Computed values

Compound	Space group	Theory	DMC cohesive energy [eV/atom]	measured
zinc-blende BP	F-43m	diffusion Monte Carlo on cohesion (with LDA's fixed nodes)	5.199	cohesive energy = 5.14 eV per atom (with the zero-point energy taken out)
Rb3(CO3)F	R-3c	diffusion Monte Carlo on cohesion (with LDA's fixed nodes)	4.55	-
Ca3P14	P21/c	diffusion Monte Carlo on cohesion (with LDA's fixed nodes)	3.55	-
tetragonal barium peroxide	-	diffusion Monte Carlo on cohesion (with LDA's fixed nodes)	4.51	-
orthorhombic magnesium silicon nitride	Pna21	diffusion Monte Carlo on cohesion (with LDA's fixed nodes)	5.35	-
hexagonal antiperovskite Ba3SbN	P63/mmc	diffusion Monte Carlo on cohesion (with LDA's fixed nodes)	3.64	-
KBa2IO6	Fm-3m	diffusion Monte Carlo on cohesion (with LDA's fixed nodes)	4.14	-
SrAl4O7	C2/c	diffusion Monte Carlo on cohesion (with LDA's fixed nodes)	6.34	-
zinc-blende GaP	F-43m	diffusion Monte Carlo on cohesion (with LDA's fixed nodes)	3.67	cohesive energy = 3.56 eV per atom
Al4SiC4	Pnma	diffusion Monte Carlo on cohesion (with LDA's fixed nodes)	5.69	-
beta-K2SO4-type Cs2SeO4	Pnma	diffusion Monte Carlo on cohesion (with LDA's fixed nodes)	3.77	-
AsPO5	P212121	diffusion Monte Carlo on cohesion (with LDA's fixed nodes)	4.69	-